Computed values

According to DFT-r2SCAN, NbCoAl (space group P4122) has a formation energy per atom of -0.38 eV/atom.
At the DFT-r2SCAN level, Co3BeSi2 (space group Cmmm) shows a G of 119 GPa and a Young modulus of 306 GPa.
According to DFT-r2SCAN, Zn24Cr7UN32 (space group Cm) has a net magnetization of 0.00 μB/atom.
According to DFT-r2SCAN, Sc4Pb2CN2 (space group P-3m1) has a volume per atom of 17.4 Å³/atom.
At the DFT-r2SCAN level, Ba3InRu2O9 (space group P63/mmc) shows a formation energy per atom of -2.17 eV/atom.
At the DFT-r2SCAN level, KNb2Ni8Bi2 (space group I4/mmm) shows a net magnetization of 0.00 μB/atom.
At the the study of a defect (r²SCAN, against HSE06's band edges) level, As on the Se site in KTlSe2 (space group I4/mcm) shows a ΔEf of the defect at midgap under optimal growth conditions for its formation of 2.06 eV.
According to DFT-r2SCAN, the (001) surface of Hf3ZrO (space group Cm) has a γ_surf of 1.83 J/m^2.
According to DFT-r2SCAN, FeRu3Al4 (space group Im-3m) has a net magnetization of 0.00 μB/atom.
At the r²SCANh level, BiCu23GaAs7S32 (space group Cm) shows a calculated band gap of 0.65 eV.
According to r²SCAN+rVV10, alpha-NbPt3 has a bulk modulus K of 282 GPa.
At the DFT-r2SCAN level, As2S9 (space group R32) shows a G of 1 GPa and a Young modulus of 3 GPa.
According to r²SCAN+rVV10, Cs2Cu2TiSnO6 (space group P21/m) has a crystal density of 4.83 g/cm³, an E_compound − E_competing phases of 107 meV atom⁻¹ and a cohesive energy of 4.79 eV/atom.
According to evGW0 from r²SCAN, Ba3V6O17(O2) (space group P1) has a minimum vertical QP gap in eigenvalue-only self-consistent GW with fixed W (evGW0) of 4.70 eV.
At the r²SCAN+rVV10 level, Ag2CdGeSe4 (space group I-4) shows a net magnetization of 0.00 μB/atom.
According to r²SCANh, Y11Ga20VO48 (space group C2) has a formation energy per atom of -2.79 eV/atom.
At the GW (G₀W₀@r²SCAN) level, BaH2S4 (space group P21) (start: r²SCAN) shows a calculated band gap of 3.28 eV.
According to DFT-PBEsol, V6NiGe (space group Pm-3) has a bulk modulus K of 207 GPa.
According to DFT-r2SCAN, a neutral Zn vacancy defect in Zn2GeS4 (space group I-42m) (at the Zn-rich extreme) has a defect formation energy of 4.51 eV.
According to r²SCAN+rVV10, CsLi2Zn10Al3 (space group P-62m) has a formation energy per atom of -0.05 eV/atom.
At the DFT-r2SCAN level, Sr2Ti2As2OF2 (space group I4/mmm) shows a largest local moment of 0.46 μB, a volume magnetization μ0M of 0.00 T and a min(E_non-FM) − EFM of -25 meV per magnetic atom.
At the r²SCAN+rVV10 level, the (110) facet of Cd14SnTe16 (space group P-42m) shows a γ_surf of 0.40 J/m^2.
At the DFT-r2SCAN level, Ni2CuAl (space group Fm-3m) shows a formation energy per atom of -0.36 eV/atom. In the lab, Ni2CuAl (alloy, Pm-3m) shows a formation enthalpy of -155.6 kJ/mol, or -0.4032 eV/atom (high-temperature direct reaction calorimetry).
At the DFT-r2SCAN level, Ni2PtGa (space group P4/mmm) shows a crystal density of 12.70 g/cm³, an E_compound − E_competing phases of -16 meV atom⁻¹, a cohesive energy of 4.85 eV/atom and an electronic density of states at the Fermi level N(EF) of 0.46 per eV per atom.
At the r²SCAN+U+rVV10 level, orthorhombic CuGeO3 (space group Pmma) shows a largest local moment of 0.73 μB, a volume magnetization μ0M of 0.00 T and a min(E_non-FM) − EFM of -14 meV per magnetic atom.
At the DFT-PBEsol level, the (001) facet of LiTaAl2 (space group P4/mmm) shows a γ_surf of 1.00 J/m^2.
According to DFT-r2SCAN, the (103) surface of RhSn4 (space group I41/acd) has a vacuum work function of 4.34 eV.
According to DFT-r2SCAN, the (111) surface of MgTiPd2 (space group Fm-3m) has a γ_surf of 1.54 J/m^2.
According to DFT-r2SCAN, BaCu2O4 (space group Pnma) has a crystal density of 4.97 g/cm³, an E_compound − E_competing phases of 33 meV atom⁻¹ and a cohesive energy of 4.44 eV/atom.
At the r²SCAN+U+rVV10 level, VSbO5 (space group P41212) shows a formation energy per atom of -1.91 eV/atom.
According to DFT-PBEsol, Ba5Ge3 (space group P4/ncc) has a G of 14 GPa and a Young modulus of 37 GPa.
According to DFT-r2SCAN, the (20-23) facet of NiAg4Sn4 (space group P-6m2) (ISPIN = 1) has a γ_surf of 0.79 J/m^2.